Calculated properties

Task: estimate the mBEEF result for a (1 1 0) slab of orthorhombic YTaN2O (space group Pmc21) (9.0 Å thick layer).
Answer: calculated band gap 2.06 eV
When bulk YTaN2O (alloy, Pnma) is measured, the band gap is 2.1 eV (diffuse reflectance).

Task: estimate the r2SCAN+SOC result for a Ge_Al center (site 2 of 6) in triclinic Re4Al11 (space group P-1) (4.55% Ge doping).
Answer: density of states within about 0.4 eV of the Fermi level 0.182 states/eV per atom